Computed values

Formula & Symmetry & Case & lab value & Functional & Remark & Result \\
\hline
CsGaSeTe & Pmm2, no. 25 & - & - & SevenNet-l3i5 (machine-learned potential) & - & average volume per atom 40.7 A^3/atom \\
CuPtNiAl$_{3}$ & Amm2, no. 38 & - & - & PBEsol & - & average volume per atom 13.0 A^3/atom \\
LuScSi$_{2}$O$_{7}$ & C2, no. 5 & +5.4% [010]/[001] shear strain & - & PBEsol & - & average distance from each atom to its closest neighbor 1.722 Å; min. Si–1NN distance 1.632 Å; maximum first-shell Si–neighbour separation r$_{max}$ 1.645 Å \\
InNa$_{3}$O$_{2}$ & Pmmm, no. 47 & - & - & SevenNet-l3i5 (machine-learned potential) & - & enthalpy of formation -0.91 eV atom⁻¹ \\
SiO$_{2}$ & P6$_{4}$22, no. 181 & +1.5% isotropic strain within the (0001) plane & - & PET-OMat-S (machine-learned potential) & - & strain energy 2.919 meV/atom; mean in-plane normal stress in the tension-positive convention 2.236 GPa \\
LiAuSb & P4/nmm, no. 129 & -2% isotropic strain within the (100) plane & - & r²SCAN & - & unit cell dimension c 6.033 Å; volumetric mass density 8.263 g cm⁻³; average distance from each atom to its closest neighbor 2.762 Å; min. Li–1NN distance 2.782 Å; maximum first-shell Li–neighbour separation r$_{max}$ 3.297 Å; ε$_{⊥}$ (normal to the (100) plane) 1.583 % \\
Hf$_{2}$P & P$\bar{6}$2m, no. 189 & -1.5% isotropic strain within the (0001) plane & - & r²SCAN & - & average volume per atom 17.4 A^3/atom \\
InBN$_{2}$ & P3m1, no. 156 & - & - & PBEsol & doubtful: the cell is unstable against strain in DFT & elastic modulus C$_{11}$ 31.29 GPa; elastic modulus C$_{12}$ 329.9 GPa; elastic modulus C$_{13}$ 110.1 GPa; elastic modulus C$_{33}$ 563.1 GPa; elastic modulus C$_{44}$ 49.02 GPa \\
rock salt TiN & - & - & volume 9.49 Å³/atom (diffraction) & PBE & - & average volume per atom 9.6 A^3/atom \\
LiNa$_{5}$S$_{6}$ & Amm2, no. 38 & - & - & LDA & - & calculated lowest direct band-gap energy E$_{dir}$ 1.596 eV \\
In$_{3}$PAs$_{2}$ & P6$_{3}$mc, no. 186 & - & - & GFN1-xTB (tight binding) & - & average volume per atom 27.5 A^3/atom \\
Mg4ZrSnO8 & P2/m & - & - & PBEsol & - & calculated lowest direct band-gap energy E$_{dir}$ 3.503 eV \\
CoCu & P-6m2 & - & - & SCAN & - & calculated energy gap 0.00 eV \\
CuIO$_{3}$ & P6$_{3}$, no. 173 & - & - & MACE-MPA-0 (machine-learned potential) & doubtful: it relaxed to a cell whose proportions differ from the given one's by over 8%; without LO-TO splitting & maximum zone-center phonon frequency (no LO-TO splitting) 637 cm-1 \\
FeBr$_{2}$ & - & atomically thin sheet & - & r²SCAN & - & net spin moment 1.33 Bohr magnetons per atom \\
SrPbTi$_{2}$O$_{6}$ & Fm$\bar{3}$m, no. 225 & uniaxial strain ε = -0.75% along [111] & - & PBE & - & strain energy 0.633 meV/atom; uniaxial tensile stress (negative in compression) -1.955 GPa \\